Task: estimate the r2SCAN+rVV10 result for AlYSe3 in P2_1/c, monoclinic.
Answer: calculated density 4.52 g/cc, signed distance to the hull of all other phases (positive above) 32 meV per atom and cohesive energy 4.80 eV/atom

Q: What does DFT-r2SCAN give for MoTiAs2 in Pmc2_1, orthorhombic?
A: The magnetization M is 0.00 μB per atom.

Task: estimate the DFT-r2SCAN result for L21 GaPd2Sc.
Answer: cell volume per atom 15.9 Å3/atom
Experiment gives GaPd2Sc (Fm-3m) a volume of 15.97 Å³/atom (diffraction).

Task: estimate the DFT-r2SCAN result for orthorhombic strontium hafnate in Pnma, orthorhombic.
Answer: elongation of the crystal's equilibrium form 1.01, degree of flatness of the equilibrium particle shape 1.01, area fraction of the dominant facet family in the Wulff shape 38 %, area-weighted mean surface energy from the Wulff construction 1.39 J/m^2, energy of formation of a 5 nm nanocrystal -3.500 eV/atom and ECS sphericity 0.94

Task: estimate the DFT-r2SCAN result for Cu2PdTi in Pmmn, orthorhombic.
Answer: magnetization M 0.00 μB per atom

Q: What does DFT-r2SCAN give for a (110)-oriented surface of Zn15CdGe16As8P24 in P1, triclinic?
A: The surface energy σ is 0.86 J/m^2.

Task: estimate the DFT-r2SCAN result for SnZn56Mg7O64 in Cm, monoclinic.
Answer: theoretical band gap E_g 0.54 eV

Q: What does r2SCANh give for AlGa26N27 in Fm-3m, cubic?
A: The theoretical band gap E_g is 2.04 eV.